Calculated properties

[AM05] α-Dy: volume = 30.4 Å³/atom [lab value: volume 31.53 Å³/atom (49 K, diffraction)]
[PBE0] BaV2O6·H2O [P2_12_12_1]: E_f = -2.33 eV per atom
[vdW-DF3-opt2] Ti2SnC MAX phase [P63/mmc]: E_f = -0.79 eV per atom
[hybrid DFT (HSE06)] zinc blende InSb [F-43m] (remark: of the electrons alone, at long wavelengths): refr. index = 3.81, n_max − n_min = 0.000 [lab value: refractive index 3.9]
[B3LYP] Fe2TiO4 [Imma]: Fe spin magnetic moment ms = 3.42 μB [lab value: Fe2TiO4 (phase not stated): ordered moment 4.2 μB (for Fe, 4.2 K)]
[r²SCANh] CdI2-type TiCl2 [P-3m1]: Ti spin magnetic moment ms = 1.51 μB
[hybrid DFT (HSE06)] Rb2In2(Te4O10)(TeO3)2 [P-1]: a = 5.814 Å, unit-cell edge length b = 7.733 Å, lattice parameter c = 11.220 Å, angle between the b and c axes = 79.09 degrees, beta = 89.59 degrees, γ = 72.35 degrees
[HLE17] orthorhombic PrScO3, based on the r2SCAN crystal structure (remark: 4f levels left out): theoretical band-gap energy = 4.64 eV [lab value: band gap 4.74 eV]
[BEEF-vdW, with its ensemble's spread] FeB-type YPt [Pnma]: E_f = -1.27 eV per atom [lab value: formation enthalpy -208 kJ/mol (powder, direct synthesis calorimetry at 1473 K)]
[BEEF-vdW] LaNi [Cmcm]: a = 3.873 Å, unit-cell edge length b = 10.870 Å, lattice parameter c = 4.462 Å [lab value: a = 3.907, b = 10.81, c = 4.396 Å (on the paper's own axes)]
[revPBE+D3] PbFeO(BO3) [Pnma] (remark: D3 may have made this false): incompressibility = 69 GPa
[r²SCAN0] Ruddlesden-Popper Sr2TiO4 (remark: the highest polar mode's): frequency of the q = 0 transverse optical mode = 562 cm-1
[DFT (r2SCAN)] B2 RuAl: E_f = -0.71 eV per atom [lab value: formation enthalpy -124 kJ/mol (give or take 0.017, by direct synthesis calorimetry)]
[r²SCAN0] Pb2VO2(SeO3)2Cl [P2_1]: a = 8.384 Å, unit-cell edge length b = 5.269 Å, lattice parameter c = 10.792 Å, beta = 112.43 degrees [lab value: a = 8.333, b = 5.317, c = 10.71 Å (single crystal, 293 K, single-crystal X-ray diffraction, on the paper's own axes)]
[PBE0] rock salt InTe: frequency of the q = 0 transverse optical mode = 79.5 cm-1
[vdW-DF-cx] BGO (Bi4Ge3O12): a = 10.488 Å [lab value: a = 10.52 Å]
[r²SCAN0] orthorhombic Ru2Si3: volume = 13.4 Å³/atom [lab value: volume 13.45 Å³/atom (diffraction)]
[hybrid DFT (HSE06)] cubic V3Si: volume = 12.6 Å³/atom [lab value: volume 13.15 Å³/atom (diffraction)]
[DFT-PBEsol] α-Co [P6_3/mmc]: volume = 10.4 Å³/atom [lab value: volume 11.07 Å³/atom (diffraction)]
[vdW-DF2] alpha-LiBO2: E_f = -2.67 eV per atom [lab value: formation enthalpy -1019.2 kJ/mol, or -2.6409 eV/atom (298.15 K)]
[HISS] alpha-Zn3P2 [P4_2/nmc], based on the r2SCAN crystal structure: theoretical smallest valence-to-conduction band separation at the same k-point = 1.51 eV [lab value: band gap 1.5 eV (300 K, direct)]
[vdW-DF3-opt2] zinc blende AlAs: C33 = 106 GPa, C44 = 53.1 GPa, C66 = 53.1 GPa [lab value: C44 57 GPa (zincblende, 298 K)]
[DFT-PBEsol] Ba2EuSbO6 [Fm-3m]: volume = 15.2 Å³/atom [lab value: volume 15.29 Å³/atom (diffraction)]
[BLYP] rock salt CeS: E_f = -2.09 eV per atom [lab value: formation enthalpy -456.5 kJ/mol (cubic, 298 K)]